First-principles data

tetragonal CoPd₂Ni (P4/mmm) (ε_biax = +3% in the (110) plane) was studied in DFT-LDA, where its magnetic moment equals 0.83 μB per atom.
Within RPBE, MnFePd (Fmm2) is found to have a magnetic moment of 0.00 μB per atom.
FeSn2 (I4/mcm) (spins ferromagnetic) was studied in DFT (PBEsol), where its magnetic moment equals 0.47 μB per atom.
tetragonal Pb₂TiMnO₆ (P4/mmm) was studied in DFT (PBE), where its magnetic moment equals 0.30 μB per atom.
Heusler Co2MnGa (Fm-3m) was studied in DFT (PBEsol), where its magnetic moment equals 1.02 μB per atom. In the lab, it shows a saturation moment per atom of 1 μB (L21 full Heusler, single crystal, SQUID magnetometry).
orthorhombic Cs₂Cr₂P₂O₇ (Imm2) was studied in DFT (r2SCAN), where its magnetic moment equals 0.46 μB per atom.
Within DFT-LDA, monoclinic MnNbSi₂ (P2₁) is found to have a magnetic moment of 0.16 μB per atom.
hexagonal molybdenum tribromide (P6₃/mcm) (+1.6% biaxial strain parallel to (10-10), zero out-of-plane strain) was studied in PBE+D3(BJ) (remark: doubtful: the k-mesh, or the interpolation on it, may be too coarse), where its magnetic moment equals 0.54 μB per atom.
Within DFT (r2SCAN), AgLiMnS2 (I-4m2) (remark: not the ground state) is found to have a magnetic moment of 0.99 μB per atom.
tetragonal FeNiB₂ (I-4m2) was studied in DFT (PBEsol), where its magnetic moment equals 0.25 μB per atom.
orthorhombic HfVO₄ (Pmc2₁) (uniaxial strain ∥ [001]: +1%, transverse dimensions constant) was studied in DFT (r2SCAN), where its magnetic moment equals 0.17 μB per atom.
Within DFT (PBEsol), tetragonal La₂Mn₂O₃Se₂ (I4/mmm) (moments aligned ferromagnetically) is found to have a magnetic moment of 1.07 μB per atom.
tetragonal Co₃Pt₂Ni₃ (P-4m2) (ε_biax = +2% in the (001) plane) was studied in DFT-LDA, where its magnetic moment equals 0.95 μB per atom.
RbVMnO6 (Imma) (+1.5% biaxial strain in the (100) plane) was studied in DFT-LDA, where its magnetic moment equals 0.11 μB per atom.
monoclinic Hf₂TiVO₈ (C2/m) was studied in DFT (PBEsol), where its magnetic moment equals 0.08 μB per atom.
rhombohedral PdNi (R-3m) (ε_biax = +1% in the (0001) plane) was studied in DFT-LDA, where its magnetic moment equals 0.51 μB per atom.